Crystal; Symmetry; Case; Functional; Remark; Result; expt.
Zr2S3Se; -; sheet, -0.8% biaxial strain in its plane; GFN1-xTB (tight binding); doubtful; hole mass (harmonic mean over directions) 3.608 m_e; -
anatase HfO2; -; -; PBEsol; -; "lowest optical phonon at the zone centre (negative if imaginary) 117.5 cm⁻¹; mean electronic relative permittivity 4.140; long-wavelength refractive index (mean over directions) 2.035; birefringence (extraordinary less ordinary index) -0.025"; HfO2 (phase not stated): electronic permittivity = 4 (refractive index squared), refractive index = 2.122 (at 589 nm)
BaGaGeH; P3m1; -; HSE06; -; calculated smallest direct gap 0.975 eV; -
BN; Fmm2; -; vdW-DF-cx; -; energy relative to the P-6m2 structure 3.47 meV/atom; -
rock salt GeSe; -; under 2 GPa pressure; r2SCAN+SOC; doubtful: the gap is so narrow that the bands may be crossed or inverted; calculated smallest direct gap 0.085 eV; GeSe (orthorhombic layered, Pnma) at ambient pressure: smallest direct gap = 1.21 eV (300 K, photoreflectance)
TiGe2; Immm; -; RPBE; -; volume 16.8 Å³/atom; TiGe2 (Fddd): volume = 15.97 Å³/atom (diffraction)
HfSnSi4Ge6; C222; -; HSEsol; doubtful: the step to a band edge, which was taken from another method's bands, may not hold here; calculated band gap 0.67 eV; -
HfZrTi2O8; Pmm2; +3.6% uniaxial strain parallel to [001]; PBEsol; -; volume 12.8 Å³/atom; -
B6N5P; R3; -; GFN1-xTB (tight binding); -; "transverse speed of sound in a polycrystal 9.051 km/s; elastic Debye temperature 1559 K"; -
Ag9CuIn2Sn4; Cm; +3% uniaxial strain along [100]; PBEsol; -; "lattice constant a 10.92 Å; lattice constant b 9.525 Å; lattice constant c 5.891 Å; density 9.435 g/cm³; mean distance to the nearest neighbour 2.846 Å; shortest distance from Cu to its first shell of neighbours 2.772 Å"; -
ReSSe; R3m; -; LDA (VWN); -; "density of states within about 0.2 eV of the Fermi level 0.677 states/eV per atom; mean Fermi velocity 3.596 10⁵ m/s"; -
GeSiN2O; Cm; -1% uniaxial strain along [100]; PBE; -; mean electron effective mass 0.45 m_e; -
Au2WS4; P-42m; +3% uniaxial strain along [110], other dimensions held; GW (G0W0 from PBEsol); -; calculated smallest direct gap 1.831 eV; -
Zr4RuPt3Si4; Pm; -; SevenNet-0 (machine-learned potential); -; lowest optical phonon at the zone centre (negative if imaginary) 69.43 cm⁻¹; -
YScInN3; Cmmm; -; PBE; -; volume 13.2 Å³/atom; -
ordered InSe0.25S0.75; P1; -; PBEsol+D3; -; mean electron effective mass 0.28 m_e; -
InGaO3; R32; -2.25% biaxial strain in the (10-10) plane; PBE; without LO-TO splitting; highest zone-center phonon frequency 628 cm-1; -
ordered Hf0.5Zr0.5O2; -; two-dimensional structure, in-plane uniaxial ε = +1%, ⊥ shortest lattice translation; HSE06@PBE; -; electron affinity 2.53 eV; -
Li2FeCuO4; I-4m2; -; PBE; doubtful: it includes the strain energy of another functional's geometry; formation energy -1.33 eV/atom; -
HfWGeSiO8; P-1; -; LDA; -; formation energy -2.77 eV/atom; -
Sb2STe2; P3m1; under biaxial strain of -2.4% in the (0001) plane; PBE+D3(BJ); -; "lattice constant a 4.043 Å; lattice constant c 29.48 Å; density 6.337 g/cm³; mean distance to the nearest neighbour 2.897 Å; shortest distance from Te to its first shell of neighbours 2.945 Å; longest distance from Te to its first shell of neighbours 3.144 Å"; -
FeNi; P4/mmm; fixed FePt cell; PBEsol; -; "density of states within about 0.2 eV of the Fermi level 0.881 states/eV per atom; spin polarisation near the Fermi level -57.94 %; largest spin moment on one atom 2.868 μB"; unstrained Fe0.5Ni0.5 (alloy, Fm-3m): ordered moment = 2.6 μB (for Fe, neutron diffraction and magnetometry)
alpha-TiNBr; Pmmn; -4.5% axial strain along [001] at fixed cross-section; HSE06; -; calculated smallest direct gap 1.567 eV; -
NaLaSn2O6; Fm-3m; -; PBE; -; density 6.071 g/cm³; -
CsSrCl3; Cm; +0.75% uniaxial strain parallel to [100]; optB88-vdW; doubtful; mean electron effective mass 0.41 m_e; -
Ni3Fe; R-3m; -; MACE-MPA-0 (machine-learned potential); -; formation energy -0.01 eV/atom; -
WGeSi; I4mm; -3% biaxial strain in (001), no Poisson relaxation; PBE; -; "density of states within about 0.2 eV of the Fermi level 0.166 states/eV per atom; mean Fermi velocity 5.359 10⁵ m/s"; -
hcp Ni; -; -; r2SCAN; -; "density of states within about 0.2 eV of the Fermi level 1.918 states/eV per atom; spin polarisation near the Fermi level -85.71 %; largest spin moment on one atom 0.797 μB"; Ni (Fm-3m): ordered moment = 0.6 μB (for Ni, reduced to saturation at 0 K)
LiNbN2; R-3m; -; PBE; -; volume 10.5 Å³/atom; -
La2ScAlO6; P4/mmm; under 5 GPa pressure; LDA; -; calculated band gap 2.69 eV; -
AuGaPAs; Pmm2; -; PBE; -; volume 22.9 Å³/atom; -
AgCuO2; C2/m; under biaxial strain of -1% in the (001) plane; PBE; -; volume 12.9 Å³/atom; unstrained AgCuO2 (R-3m): volume = 12.39 Å³/atom (diffraction)